According to PET-OMat-S (machine-learned potential), MoRu2RhAl2 (space group P4mm) has a lowest Γ-point phonon frequency excluding acoustic modes (imaginary reported as negative) of 117.3 cm⁻¹. According to OFR2, Hf1 Ti1 Zn2 (space group P4mm, No. 99) has a mean atomic volume of 16.4 Å3/atom. At the r2SCAN meta-GGA level, Sn1 Ti3 (space group Pm-3m, No. 221) (uniaxial strain ∥ [111]: +1%) shows a cell length a of 4.163 Å, a ρ_calc of 6.036 g/cm³, a mean nearest-neighbor separation of 2.932 Å, a d_min(Ti–first shell) of 2.932 Å, a longest Ti bond length in the first coordination shell of 2.955 Å and a mean lateral strain ε_lat of -0.174 %. When unstrained Sn1 Ti3 (P63/mmc) is measured, the density is 6 g/cm³. At the LDA (VWN) level, Hf1 N4 Zr3 (space group Pmm2, No. 25) shows a density of states within about 0.2 eV of the Fermi energy of 0.269 states/eV per atom. At the HSE06 hybrid DFT level, Ag1 Mg1 Sn1 (space group I4mm, No. 107) (remark: doubtful: it relaxed to a cell whose proportions differ from the given one's by over 8%) shows a lowest Γ-point phonon frequency excluding acoustic modes (imaginary reported as negative) of 43.30 cm⁻¹. According to DFT (PBEsol), Ir1 Mo2 Nb1 (space group Ama2, No. 40) has an elastic Debye temperature θD of 404.0 K. At the HSE06 hybrid DFT level, As2 Nb1 Ta1 (space group Pc, No. 7) shows a mean atomic volume of 17.2 Å3/atom. At the HSE06 hybrid DFT level, Ag1 Al1 Ga2 Gd1 (space group I-4m2, No. 119) shows a transverse sound velocity vt of the polycrystalline aggregate of 2.766 km s⁻¹ and an elastic Debye temperature θD of 339.5 K. At the r²SCANh level, Ca1 N2 Sn1 (space group I-42d, No. 122) shows a calculated minimum vertical band gap of 2.382 eV. When Ca1 N2 Sn1 (R-3m) is measured, the band gap is 2.3 eV (UV-vis diffuse reflectance). According to PBEsol+D3(BJ), magnesium monosulfide (space group P6_3mc, No. 186) (pressurized to 10 GPa) has a calculated band gap of 3.63 eV. At the DFT (PBEsol) level, Al3 In1 N3 P1 (space group Amm2, No. 38) (lattice fixed to that of GaAl3N3P) (remark: without LO-TO splitting) shows a highest optical phonon frequency at Γ of 624 cm⁻¹. At the r2SCAN meta-GGA level, La2 N3 O1 Y2 (space group Pm, No. 6) shows a mean atomic volume of 16.2 Å3/atom. According to AM05, Cd1 Mg1 Te6 Zn4 (space group Pmm2, No. 25) (remark: doubtful: it includes the strain energy of another functional's geometry) has a formation energy of -0.47 eV per atom. At the r2SCAN meta-GGA level, plutonium(III) chloride (space group P6_3/m, No. 176) (remark: doubtful) shows a density of states within about 0.2 eV of the Fermi energy of 1.238 states/eV per atom and a spin polarisation in the vicinity of the Fermi level of 100 %. At the DFT (PBEsol) level, Pt1 Ta5 (space group Cmmm, No. 65) (remark: without LO-TO splitting) shows a highest optical phonon frequency at Γ of 188 cm⁻¹. At the PET-OMat-S (machine-learned potential) level, Be1 Cs4 Sb2 (space group R-3m, No. 166) shows a Hill shear modulus of 4.42 GPa, an E_Hill of 11.56 GPa, a C11 of 17.05 GPa, a C12 of 7.56 GPa, a C13 of 4.40 GPa and a C33 of 24.28 GPa. At the MACE-MPA-0 (machine-learned potential) level, Cd1 Mn1 Te2 (space group Pmm2, No. 25) (remark: not the ground state) shows a lowest Γ-point phonon frequency excluding acoustic modes (imaginary reported as negative) of 25.88 cm⁻¹. According to DFT (PBEsol), RbSrCaO6I (space group R3) has a static k value of 9.3. At the r²SCAN+D3(BJ) level, Ba1 O6 Se1 Sn1 (space group P312, No. 149) (remark: doubtful) shows a mh* (harmonic average over directions) of 6.706 m₀. At the HSE06 hybrid DFT level, La2 Ni1 Zn1 (space group Amm2, No. 38) ((001) biaxial strain, ε∥ = +3%, ε⊥ = 0) shows a lowest Γ-point phonon frequency excluding acoustic modes (imaginary reported as negative) of 26.91 cm⁻¹. According to r2SCAN meta-GGA, SrIn5 (space group F-43m) has a mean atomic volume of 28.5 Å3/atom. According to DFT (PBEsol), Bi1 Er2 O2 (space group I4/mmm, No. 139) (lattice fixed to that of La2BiO2) has a net spin moment of 1.13 μB per atom. According to DFT (PBEsol), Ga1 N3 Sc2 (space group I4/mmm, No. 139) has a lowest Γ-point phonon frequency excluding acoustic modes (imaginary reported as negative) of 53.28 cm⁻¹. According to DFT (PBEsol), Mo1 N3 V2 (space group R32, No. 155) (lattice fixed to that of Ta2MoN3) has a density of states within about 0.2 eV of the Fermi energy of 0.516 states/eV per atom.